GeSb2S4 in R-3m, No. 166 by LDA → formation energy from the elements -0.15 eV per atom
MoVS4 in P-6m2, No. 187, biaxially strained by -0.5% in the (0001) plane by LDA (remark: doubtful) → energy difference ΔE with respect to the unstrained lattice 0.448 meV atom⁻¹, average in-plane stress (tensile positive) -1.193 GPa
tetragonal Pt2Si, biaxially strained by -0.5% in the (001) plane by r²SCAN → volume per atom 15.4 Å³/atom [lab value: unstrained Pt2Si (I4/mmm): volume = 15.49 Å³/atom (diffraction)]
Li2PtCd in F-43m, No. 216 by PET-OMAD-S (machine-learned potential) (remark: without LO-TO splitting) → highest Γ-point phonon frequency 360 cm^-1
Hf4Pt3NiGe4 in R3m, No. 160 by r²SCAN → density ρ 12.33 g/cc, avg. NN distance r_NN 2.588 angstrom, lattice parameter along the a axis 4.282 angstrom, lattice parameter c 41.95 angstrom, Hf-site bond distance averaged over the first neighbor shell 2.715 angstrom
Ti4Mo4C5 in Cm, -1% biaxial strain in the (010) plane by r²SCAN → volume per atom 11.9 Å³/atom
CSi2O6 in C222, No. 21 by MACE-MPA-0 (machine-learned potential) (remark: without LO-TO splitting) → highest Γ-point phonon frequency 1206 cm^-1
Pb3Ge5 in P3m1, No. 156, constrained to the Sn3Ge5 lattice by MS2 → density of states within about 0.2 eV of the Fermi energy 0.125 states/eV per atom
Pb2SbNbO6 in Amm2, No. 38, biaxially strained by +1.6% in the (001) plane by PBEsol → lattice parameter along the a axis 6.126 angstrom, cell parameter along the b axis 4.039 angstrom, lattice parameter c 12.88 angstrom, density ρ 7.554 g/cc, avg. NN distance r_NN 2.063 angstrom, shortest Sb nearest-neighbour distance 2.020 angstrom
ordered Ga0.5Al0.5Sb in P2/m, No. 10 by PET-OMat-S (machine-learned potential) → K_0 43 GPa
Al3P2As in P3m1, No. 156 by PBEsol+D3(BJ)-ATM → lowest Γ-point phonon frequency excluding acoustic modes (imaginary reported as negative) 72.69 cm^-1, direction-averaged optical dielectric constant 8.626
ScTaCl8 in P2, No. 3 by SevenNet-l3i5+D3(BJ) (machine-learned potential) → Voigt–Reuss–Hill shear modulus 6.98 GPa, Young's modulus E in the Hill approximation 17.53 GPa